Simulation summary

- B1 lithium chloride, +3.6% biaxial strain parallel to (001): GGA-PBEsol (remark: doubtful) hole eff. mass (directional harmonic avg.) 1.114 m0
- O4 Si1 Sn1 (space group I-4), uniaxial strain ε = -3.6% along [001]: GLLB-SC (remark: doubtful) hole eff. mass (directional harmonic avg.) 5.692 m0
- rutile tin(IV) oxide, pressurized to 3 GPa: GLLB-SC hole eff. mass (directional harmonic avg.) 1.548 m0
- CaF2 (space group Fm-3m), -1% biaxial strain in the (001) plane: GGA-PBEsol hole eff. mass (directional harmonic avg.) 1.870 m0, E(ε) − E(0) 2.141 meV/atom, avg. in-plane stress (+ = tension) -1.915 GPa
- fluorite cadmium difluoride (space group Fm-3m): LDA (VWN) hole eff. mass (directional harmonic avg.) 2.740 m0
- Mg1 O2 Zn1 (space group P-4m2), +1.6% biaxial strain parallel to (100): DFT-LDA hole eff. mass (directional harmonic avg.) 0.788 m0
- C2 Hf1 Si1 (space group R3m), under biaxial strain of +2.4% in the (0001) plane, other dimensions fixed: GGA-PBE (remark: doubtful) hole eff. mass (directional harmonic avg.) 1.119 m0
- MgCN2 (space group R-3m), -1.2% biaxial strain in the (0001) plane: GGA-PBEsol hole eff. mass (directional harmonic avg.) 1.156 m0, Hill-averaged shear modulus G_H 24.07 GPa, aggregate Young's modulus Y (VRH) 67.32 GPa, C11 159.2 GPa, C12 50.87 GPa
- Al2 As3 In1 (space group I-4m2): GGA-PBE hole eff. mass (directional harmonic avg.) 0.145 m0
- zinc-blende boron monophosphide (space group F-43m), pressurized to 3 GPa: GGA-PBE hole eff. mass (directional harmonic avg.) 0.282 m0
- cubic zinc monosulfide, uniaxial strain ε = +2% along [110]: r2SCAN meta-GGA hole eff. mass (directional harmonic avg.) 0.402 m0, E(ε) − E(0) 2.172 meV/atom, σ (uniaxial, tension positive) 1.876 GPa; vs experimental value: unstrained ZnS (zincblende, F-43m): hole mass = 0.59 m_e (300 K)
- BN (space group F-43m), -2.4% uniaxial strain along [110]: non-SCC DFTB (tight binding) hole eff. mass (directional harmonic avg.) 0.612 m0, E(ε) − E(0) 8.195 meV/atom, σ (uniaxial, tension positive) -17.89 GPa
- ferroelectric LiNbO3 (space group R3c): AM05 hole eff. mass (directional harmonic avg.) 1.853 m0
- KLaS2 (potassium lanthanum sulfide) (space group R-3m): GGA-PBEsol hole eff. mass (directional harmonic avg.) 0.760 m0, Hill-averaged shear modulus G_H 23.93 GPa, aggregate Young's modulus Y (VRH) 59.96 GPa, C11 84.68 GPa, C12 26.12 GPa
- cubic dirubidium telluride: GGA-PBE (remark: doubtful) hole eff. mass (directional harmonic avg.) 2.399 m0
- Ca1 Mg2 Sb2 (space group P-3m1), pressurized to 2 GPa: GGA-PBEsol hole eff. mass (directional harmonic avg.) 0.208 m0
- rock-salt calcium monosulfide (space group Fm-3m): PW91 hole eff. mass (directional harmonic avg.) 0.491 m0
- zinc-blende cadmium(II) selenide, +1.6% biaxial strain parallel to (111): DFT-LDA hole eff. mass (directional harmonic avg.) 0.146 m0, E(ε) − E(0) 3.909 meV/atom, avg. in-plane stress (+ = tension) 1.407 GPa; vs experimental value: unstrained CdSe (P63mc): hole mass = 0.6 m_e (density-of-states)
- tetragonal PbTiO3 (space group P4mm), +1% biaxial strain in the (001) plane: r2SCAN meta-GGA hole eff. mass (directional harmonic avg.) 0.511 m0, E(ε) − E(0) 0.981 meV/atom, avg. in-plane stress (+ = tension) 1.026 GPa
- Al2 P1 Sb1 (space group P3m1): GGA-PBEsol (remark: doubtful: the gap is so narrow that the bands may be inverted) hole eff. mass (directional harmonic avg.) 0.263 m0
- ZnTe (zinc telluride) (space group F-43m), -1.2% biaxial strain parallel to (001): GGA-PBEsol hole eff. mass (directional harmonic avg.) 0.185 m0, Hill-averaged shear modulus G_H 24.14 GPa, aggregate Young's modulus Y (VRH) 63.12 GPa, E(ε) − E(0) 2.304 meV/atom, Poisson's ratio (Hill) 0.307; vs experimental value: unstrained ZnTe (F-43m): shear modulus = 23.5 GPa, Young's modulus = 60 GPa (polycrystal, 298 K), Poisson's ratio = 0.3 (isotropic average of measured elastic constants); unstrained ZnTe (zincblende, F-43m): hole mass = 0.6 m_e
- CuPt-ordered GaAlAs2: PBE+D3(BJ) hole eff. mass (directional harmonic avg.) 0.227 m0
- Ga1 N3 Sc2 (space group I4/mmm): TPSS hole eff. mass (directional harmonic avg.) 0.345 m0
- C2 Ge1 Si1 (space group P-4m2): mBJ+SOC hole eff. mass (directional harmonic avg.) 0.442 m0